First-principles data

Compound; Symmetry; Case; measured; Functional; Remark; Result
orthorhombic Ag2NaCl3; Immm, no. 71; -; -; r2SCAN meta-GGA; -; "lowest Γ-point phonon frequency excluding acoustic modes (imaginary reported as negative) -83.54 cm-1; average electronic part of the relative permittivity 3.518; n_∞ (orientational average) 1.876"
rhombohedral Al3InAs2Sb2; R3m, no. 160; -3% biaxial strain parallel to (0001); -; DD-r2SCANH; -; computed lowest direct bandgap 1.322 eV
rhombohedral BeRb2Cs2AsP; R3m, no. 160; +2.25% biaxial strain parallel to (0001); -; r2SCAN meta-GGA; without LO-TO splitting; maximum zone-center phonon frequency (no LO-TO splitting) 823 cm-1
MgRuCoSi; F-43m; -; -; SevenNet-0 (machine-learned potential); -; B_0 195 GPa
orthorhombic NiPtSi2; Pmc21, no. 26; using the CoNiSi2 cell parameters; -; GGA-PBEsol; -; computed VBM–CBM gap 0.0 eV
gamma-InSe; -; ε_[1-100] = -2%, uniaxial; unstrained InSe (R3m): band gap 1.26 eV (300 K, Photoluminescence); TASK; -; computed VBM–CBM gap 1.7 eV
triclinic Al9Ni2Ti; P-1, no. 2; -; -; r2SCAN meta-GGA; -; B_0 116 GPa
hexagonal Al6Au3AgSr2; P-6m2, no. 187; -; -; PET-OMAD-S (machine-learned potential); -; "speed of sound (shear waves, polycrystal) 2.435 km s⁻¹; Debye characteristic temperature from elastic data 299.7 K"
orthorhombic perovskite InYO3; -; -1.6% biaxial strain parallel to (010); unstrained InYO3 (P63cm): highest zone-centre phonon 611 cm⁻¹ (powder, 295 K, Raman); r2SCAN+D3(BJ); without LO-TO splitting; maximum zone-center phonon frequency (no LO-TO splitting) 666 cm-1
rhombohedral Bi2LuNaO6; R3, no. 146; -; -; r2SCAN meta-GGA; doubtful; static dielectric constant ε_0 22
tetragonal ordered In0.5Al0.5Sb; P4/mmm, no. 123; -; -; r2SCAN meta-GGA; doubtful: it relaxed to a cell whose proportions differ from the given one's by over 8%; cell volume per atom 25 A^3/atom
A15 AuNb3; -; -1.5% biaxial strain parallel to (111); unstrained AuNb3 (A15, Pm-3n): band gap 0 eV (a metal, no gap); HSE06 hybrid DFT; -; computed VBM–CBM gap 0.0 eV
monoclinic Ag3CdPt6; Pm, no. 6; +0.75% biaxial strain parallel to (010); -; DFT-LDA; -; computed VBM–CBM gap 0.0 eV
rhombohedral Hg2Be2Se3Te; R3m, no. 160; -; -; N12; -; formation energy per atom -0.2 eV per atom
TeP2O6F2; P-3; +1% biaxial strain in the (0001) plane, other dimensions held; -; HSE06+D3; -; "computed lowest direct bandgap 5.064 eV; total energy per atom referenced to zero strain 0.092 meV atom⁻¹; mean in-plane stress (negative in compression) 0.643 GPa"
tetragonal BaCa2PBi; P4mm, no. 99; -; -; GGA-PBEsol; -; "G_VRH 12.86 GPa; Hill-averaged Young's modulus 33.38 GPa; C11 65.90 GPa; C12 12.77 GPa; C13 20.51 GPa"